First-principles data

Formula, Symmetry, System, Method, Remark, Result, experiment
Zr3Rh2NiGa3 intermetallic, P-62m, -, PET-OMat-S (machine-learned potential), without LO-TO splitting, top zone-centre optical mode 224 cm⁻¹, -
Ga2Al2P3Sb, C2, under 3 GPa, PBEsol, without LO-TO splitting, top zone-centre optical mode 454 cm⁻¹, -
Ti4GaSi, I422, -, PBEsol, without LO-TO splitting, top zone-centre optical mode 402 cm⁻¹, -
TaNbCu3Al3 intermetallic, P4mm, biaxially strained by +3% in the (001) plane, HSE06, -, calculated bandgap energy 0.00 eV, -
In5Ga2P5As2, R3m, at 2 GPa, mTASK, -, calculated minimum vertical band gap 1.217 eV, -
Zr2TiAg, P4/mmm, -, WC, without LO-TO splitting, top zone-centre optical mode 252 cm⁻¹, -
Zr2S, P63/mmc, +0.75% uniaxial strain along [0001], PBEsol, -, V/N 19.8 Å3/atom, -
Pd2AgAu intermetallic, P2/m, -, HSE06, -, E_form -0.13 eV atom⁻¹, -
HP3-SiS2, -, -, PBEsol, -, V/N 21.7 Å3/atom, volume 21.34 Å³/atom (diffraction)
BaAgAl3 intermetallic, I4mm, -, PBEsol, -, ρλ along the c-axis 20.89 10⁻¹⁶ Ω m²; ν_VRH 0.258; aggregate compressional wave velocity VP 4.722 km s⁻¹; S-wave velocity of the polycrystalline material 2.698 km s⁻¹; θD from the mean sound velocity 315.0 K, -
CuGaSn2O6, R3, -, HSEsol+SOC, -, V/N 11.0 Å3/atom, -
KAlSbH, R3m, -, PBEsol, -, static relative permittivity 10.1, -